First-principles data

PET-OMat-S (machine-learned potential) predicts that Be2Mg2S3Te (space group No. 47) has a wavenumber of the lowest-lying optical phonon at the Brillouin zone centre (negative if imaginary) of -375.4 cm^-1.
LDA gives Hf4Fe3Rh (space group Pmmm) a density of states N(E) averaged over approximately EF ± 0.2 eV of 0.733 states/eV per atom, a spin polarization near the Fermi level of 27.30 % and a largest on-site spin moment of 0.351 μB.
PBEsol predicts that Sc2SSe2 (space group C2/m) has an E_f of -1.8 eV atom⁻¹.
PBEsol gives TiRaLi2Se4 (space group No. 121) a calculated density of 4.779 g/cc, an average distance from each atom to its closest neighbor of 2.568 Å, a unit-cell edge length a of 7.012 Å, a c of 8.532 Å and a ⟨d⟩ from the Ti site to its 4 NNs of 2.386 Å.
PET-OMAD-S (machine-learned potential) gives beta-brass (ZnCu) (-1.5% biaxial strain in the (111) plane) (remark: without LO-TO splitting) a highest phonon wavenumber at q = 0 (without LO–TO splitting) of 224 cm^-1.
PBEsol+SOC gives BiCuEu (space group No. 194) a magnetic moment per atom of 2.3 Bohr magnetons per atom. Measurements on it find a saturation moment per atom of 2.43 μB (hexagonal ZrBeSi-type, single crystal, in a saturating field, along c, 2 K, isothermal magnetisation up to 16 T).
GFN1-xTB (tight binding) predicts that ramsdellite TiO2 (space group Pnma) (+3% uniaxial strain along [010], other dimensions held) (remark: doubtful) has a conduction-band effective mass of 3.81 m0. In the lab, unstrained TiO2 (anatase, I41/amd) shows an electron mass of 1 m_e (single crystal).
HSE06 gives Ga3Np (space group No. 123) (+0.75% uniaxial strain along [110]) (remark: not the ground state) a magnetic moment per atom of 0.0 Bohr magnetons per atom.
PET-OMat-S (machine-learned potential) gives PdRb2S2 (space group No. 36) a G_Hill of 11.19 GPa, a VRH Young's modulus of 29.90 GPa, a Poisson's ratio from the Hill-averaged bulk and shear moduli of 0.336, a longitudinal wave speed cL in a polycrystal of 3.347 km/s, a vt (polycrystal) of 1.662 km/s and a Debye temperature (elastic) of 182.9 K.
LDA (VWN) gives TaTe2 (space group No. 160) (at 6 GPa) a calculated band gap of 0.0 eV. When TaTe2 (C2/m) at ambient pressure is measured, the band gap is 0 eV (metallic, no gap).
r2SCAN predicts that VNiSi (space group Pnma) (-3% biaxial strain in the (010) plane) has a density of states N(E) averaged over approximately EF ± 0.4 eV of 0.757 states/eV per atom and an average in-plane stress (tensile positive) of -8.316 GPa.
r2SCAN gives Mn2Cd2SSe3 (space group No. 1) (+2.4% uniaxial strain along [001]) a volume per atom of 26 Å³/atom.